Simulation summary

| Crystal | Symmetry | Case | Method | Result | expt. |
|---|---|---|---|---|---|
| CsCl-type NH₄Cl | P4̄3m, no. 215 | - | HSEsol | theoretical smallest valence-to-conduction band separation at the same k-point 6.53 eV | - |
| rock-salt CoO | - | - | BEEF-vdW | TO phonon frequency at Γ 298 cm⁻¹ | zone-centre TO phonon = 347 cm⁻¹ (rock-salt, neutron scattering) |
| EuKPSe₄ | P2₁/m, no. 11 | - | revPBE | theoretical band gap Eg 0.12 eV | band gap = 1.88 eV |
| NiO | Fm3̄m, no. 225 | on the r2SCAN+U structure | G₀W₀@r2SCAN+U with spin-orbit coupling | theoretical band gap Eg 4.40 eV | band gap = 3.7 eV (rock salt) |